Cu5Ge (P2/m, #10); TASK; calculated E_gap: 0.00 eV
ScIn2N3 (Imm2, #44); SCAN; calculated E_gap: 1.37 eV
CrB-type NbB, sheared by +3% between the [001] and [010] axes; rev-vdW-DF2; calculated E_gap: 0.00 eV; vs expt.: unstrained NbB (Cmcm): band gap 0 eV (a metal, no gap)
ThCr2Si2-type LaCo2Si2 (I4/mmm, #139); HISS; calculated E_gap: 0.00 eV
In2Al2Sb3As (P-4m2, #115); B3LYP; calculated E_gap: 1.34 eV
BaPdZn2 (R-3m, #166), same cell size and shape as BaCuZn2; HSE06; calculated E_gap: 0.00 eV
KScC2O6 (R-3, #148); HSE12s; calculated E_gap: 6.31 eV
SrFe2Sb2 (P-3m1, #164); PBEsol; calculated E_gap: 0.00 eV
MoN (P63/mmc), at 4.5 GPa; r2SCAN; calculated E_gap: 0.00 eV; vs expt.: MoN (phase not stated) at ambient pressure: band gap 0 eV (a metal, no gap)
InGeS3 (C2/m, #12); SG4; calculated E_gap: 0.54 eV
V2Pt3Zn (P4/mmm, #123); optB88-vdW; calculated E_gap: 0.00 eV
CdZn3S3Se (R3m, #160); PBEsol; calculated E_gap: 1.43 eV
Pd3FeZn2 (P4/mmm, #123), same cell size and shape as Pd3FeCu2; LDA; calculated E_gap: 0.00 eV
CuZn5 (R32, #155); HISS; calculated E_gap: 0.00 eV
ScTi2Co3 (P4/mmm, #123); HISS; calculated E_gap: 0.00 eV
SrHfF6 (Fm-3m, #225); B3LYP; calculated E_gap: 9.47 eV
Si4S7O (P1, #1), same cell size and shape as Ge4S7O; HSE06; calculated E_gap: 3.66 eV
MnHfN2 (P3m1, #156), same cell size and shape as ZnHfN2; HSE06 (remark: doubtful); calculated E_gap: 0.90 eV
GeN3Cl (P21/m), on the lattice of PbN3Cl; PBE0; calculated E_gap: 3.49 eV
SiC (P-6m2, #187), ε_[11-20] = +1%, uniaxial; HSE06; calculated E_gap: 2.56 eV; vs expt.: unstrained SiC (phase not stated): band gap 3.2 eV
Ti2Al (P6_3/mmc, #194); AM05; calculated E_gap: 0.00 eV
Al3NP2 (P3m1, #156); HSE06; calculated E_gap: 0.90 eV
RbLiI2 (Immm, #71); PBEsol; calculated E_gap: 3.62 eV
β-Cu2HgI4, ε_[001] = -3%, uniaxial; LDA; calculated E_gap: 0.56 eV; vs expt.: Cu2HgI4 (I-42m): band gap 1.96 eV (film, optical measurement)